Within PBEsol, zincblende GaSb in F-43m, no. 216 (biaxially strained by -1.2% in the (001) plane) is found to have a B0 of 55 GPa. Experimentally, unstrained GaSb (F-43m) has a bulk modulus of 57.92 GPa.

fcc Cu (under uniaxial strain of +2% in the [111] direction) was studied in GFN1-xTB (tight binding), where its average volume per atom equals 14.0 Å3/atom. Experimentally, unstrained Cu (Fm-3m) has a volume of 11.81 Å³/atom (diffraction).